TmBi2O4I (P4/mmm): calculated and measured properties

Lattice constant c: lab: 9.554 Å (diffraction) | calculated: GGA-PBEsol 9.511 Å
Lattice constant a: lab: 3.883 Å (diffraction) | calculated: GGA-PBEsol 3.872 Å
Volume: lab: 18.01 Å³/atom (diffraction) | calculated: SevenNet-l3i5 (machine-learned potential) 18.66 Å³/atom; HSE 18.2 Å³/atom; HSEsol 17.58 Å³/atom; r2SCAN+rVV10 17.83 Å³/atom; r²SCAN 18.21 Å³/atom; GGA-PBEsol 17.83 Å³/atom; r2SCAN+D4 17.95 Å³/atom; GGA-PBE 18.67 Å³/atom